DFT results

Calculations on V2Rh6Ir (C2/m, #12) with r²SCAN yield a calculated band gap including spin-orbit coupling of 0.00 eV.
Calculations on YbCdSn (P-62m, #189) with HSE yield a calculated band gap including spin-orbit coupling of 0.00 eV. Experiment gives it a band gap of 0 eV (a metal, no gap).
Calculations on Sc3MgHf (P2_1/m, #11) with r²SCAN yield a calculated band gap including spin-orbit coupling of 0.00 eV.
Calculations on MgIn2Sn6 (C2/m) with HSE yield a calculated band gap including spin-orbit coupling of 0.00 eV.
Calculations on Y4Bi2SbAs (P2/m, #10) with HSE yield a calculated band gap including spin-orbit coupling of 0.00 eV.
With r²SCAN, we obtain for Li2PdPtH6 (R-3, #148) a calculated band gap including spin-orbit coupling of 0.00 eV.
With HSE, we obtain for Ba6AsTe2I3 (C2/m, #12) a calculated band gap including spin-orbit coupling of 0.00 eV.
Calculations on La2Pt4AuGe3 (P-4m2, #115) with r²SCAN yield a calculated band gap including spin-orbit coupling of 0.00 eV.
Calculations on Ba2Zn5Sn (Cmcm, #63) with r²SCAN yield a calculated band gap including spin-orbit coupling of 0.00 eV.
Calculations on Ti5Sb (Cmmm) with r²SCAN yield a calculated band gap including spin-orbit coupling of 0.00 eV.
Calculations on HfNi2Pt (Cmcm, #63) with r²SCAN yield a calculated band gap including spin-orbit coupling of 0.00 eV.
With r²SCAN, we obtain for La2Pt4InSi3 (P-4m2) a calculated band gap including spin-orbit coupling of 0.00 eV.
With r²SCAN, we obtain for orthorhombic perovskite SrOsO3 a calculated band gap including spin-orbit coupling of 0.00 eV.
Calculations on Rh2SnGe (Pmmn, #59) with r²SCAN yield a calculated band gap including spin-orbit coupling of 0.00 eV.
With r²SCAN, we obtain for W4Mo5 (I4/mmm) a calculated band gap including spin-orbit coupling of 0.00 eV.
With r²SCAN, we obtain for YTaRh2 (P4/mmm, #123) a calculated band gap including spin-orbit coupling of 0.00 eV.